First-principles data

Calculations on ScTlF4 [P4/mbm] with r2SCAN+rVV10 yield a density ρ of 5.53 g/cm^3, a formation energy with respect to competing phases of 36 meV atom⁻¹ and an atomisation energy per atom of 5.18 eV per atom. With r2SCAN+rVV10, we obtain for TaCuLi2Se4 [Pma2] a volume of 26.4 Å³/atom. Calculations on CdTiO3 (cadmium titanate) [P2_1/c] with DFT (r2SCAN) yield a net spin moment of 0.00 μB per atom. With r2SCAN+rVV10, we obtain for Ir6NdB2C [I4/mmm] a volume of 13.4 Å³/atom. With DD-r2SCANH with spin-orbit coupling, we obtain for anti-Ruddlesden-Popper Sr4Sb2O [I4/mmm] a bandgap difference (lowest direct − fundamental, DD-r2SCANH) of 0.14 eV. With PBEsol, harmonic, we obtain for Rb2ThBr6 [Fm-3m] a lowest Γ-point optical phonon frequency (PBEsol, negative if imaginary) of -28 cm^-1, a highest zone-centre vibrational frequency in PBEsol neglecting LO–TO splitting of 192 cm^-1, a minimum phonon wavenumber over wave vectors that double the unit cell (DFT-PBEsol, negative when imaginary) of -28 cm^-1, a PBEsol frequency of the most unstable phonon mode (negative, or 0 if no mode is unstable) of -28 cm^-1 and a highest phonon frequency calculated with PBEsol of 213 cm^-1. Calculations on RhGdO3 [Cmcm] with DFT (r2SCAN) yield a volume of 11.4 Å³/atom. Calculations on PtLaSb [F-43m] (spin-unpolarized) with DFT (r2SCAN) yield a shear modulus of elasticity of 28 GPa and a Young's modulus of 75 GPa. With hybrid DFT (HSE06), we obtain for MnF3 [C2/c] a HSE06 band gap of 1.83 eV. Calculations on LuTi3(BO3)4 [R32] with DFT (r2SCAN) yield a density ρ of 4.50 g/cm^3, a formation energy with respect to competing phases of 49 meV atom⁻¹ and an atomisation energy per atom of 6.81 eV per atom. With r2SCAN+rVV10, we obtain for CrSbTe3 [Pnma] a density ρ of 6.32 g/cm^3 and an atomisation energy per atom of 3.10 eV per atom. Calculations on AgLaI [P-3m1] with r2SCAN+rVV10 yield a net spin moment of 0.00 μB per atom. With r2SCAN+rVV10, we obtain for Mn5Se2S3 [R-3m] a density ρ of 4.89 g/cm^3, a formation energy with respect to competing phases of 15 meV atom⁻¹ and an atomisation energy per atom of 4.21 eV per atom. Calculations on Li11Mn5SbO18 [Fdd2] with r2SCAN+U (remark: the magnetic order is undecided) yield a largest site-resolved magnetic moment of 2.62 Bohr magnetons and a magnetization of 0.57 T. Calculations on Fe2SrBaO5 [C2] with r2SCAN+rVV10 yield a largest site-resolved magnetic moment of 3.44 Bohr magnetons, a magnetization of 0.00 T and an energy advantage of parallel spin alignment over the best alternative arrangement of -328.1 meV per magnetic atom. With DFT (PBE), we obtain for CdYCsSe3 [Cmcm] an E_f of -1.39 eV per atom. Calculations on SrLaMn2O6 (half-doped LSMO) [Fm-3m] with DFT (r2SCAN) yield an E_f of -2.84 eV per atom. Calculations on BeK2O2 [P2_1/c] with DFT (r2SCAN) yield a density ρ of 2.49 g/cm^3 and an atomisation energy per atom of 4.24 eV per atom. Calculations on LiMn2GeO6 [P-1] with r2SCAN+U yield an E_f of -2.00 eV per atom. With r2SCAN+rVV10, we obtain for Cs3BiCl6 (cesium hexachlorobismuthate(III)) [R-3c] a net spin moment of 0.00 μB per atom. With DFT (r2SCAN), we obtain for Ag2Se [Cmcm] (no spin) an E_f of -0.11 eV per atom. When Ag2Se (P212121) is measured, the formation enthalpy is -9 kcal/mol, or -0.13 eV/atom (298 K). With r2SCAN+U, we obtain for FeRe2O8 (iron(II) perrhenate) [C2/m] an E_f of -1.84 eV per atom. Calculations on Mo4Li3O8 [C2] with r2SCAN+U yield a largest site-resolved magnetic moment of 1.70 Bohr magnetons and a magnetization of 0.00 T. With DFT (r2SCAN), we obtain for quaternary Heusler AlCoFeCr a largest site-resolved magnetic moment of 2.26 Bohr magnetons, a magnetization of 0.49 T and an absolute DOS spin polarization at E_F of 82 %. Experiment gives AlCoFeCr (alloy, Pm-3m) a saturation moment per atom of 0.5 μB (SQUID magnetometry at 8 K). With DFT (r2SCAN), we obtain for alpha-Ga4GeO8 a net spin moment of 0.00 μB per atom. Calculations on Ni3YSi2 [P6/mmm] with DFT (PBE) yield a density ρ of 6.31 g/cm^3, a formation energy with respect to competing phases of 47 meV atom⁻¹, an atomisation energy per atom of 5.32 eV per atom and a DOS at the Fermi level of 0.74 per eV per atom. Calculations on AlIrMo [F-43m] with r2SCAN+D4 yield a calculated E_g of 0.00 eV. With r2SCAN+rVV10, we obtain for CaHfO4H2 [Fdd2] a density ρ of 5.67 g/cm^3, a formation energy with respect to competing phases of 11 meV atom⁻¹ and an atomisation energy per atom of 5.84 eV per atom. Calculations on RbLiAl2Se4 [Cc] with a learned potential, harmonic, on a structure that the potential relaxed and DFT didn't yield a lowest zone-center optical phonon frequency (MLIP, imaginary shown as negative) of 48 cm^-1, a highest Γ-point phonon frequency without LO-TO splitting (machine-learning potential) of 445 cm^-1, a phonon ω_min over cell-doubling q (ML potential, < 0 if imaginary) of 30 cm^-1, a most negative phonon frequency (MLIP, 0 if no imaginary modes) of 0 cm^-1, a maximum phonon frequency (machine-learning potential) of 447 cm^-1 and an average phonon frequency from a machine-learning interatomic potential of 198 cm^-1. With r2SCAN+D4, we obtain for Si2H5Cl3 [P1] an E_f of -0.57 eV per atom. Calculations on Mn2Mg4GeO8 [I4/mmm] with DFT (r2SCAN) yield a formation energy with respect to competing phases of 53 meV atom⁻¹. With r2SCAN+rVV10, we obtain for YPt2Ge [P63/mmc] an E_f of -1.03 eV per atom.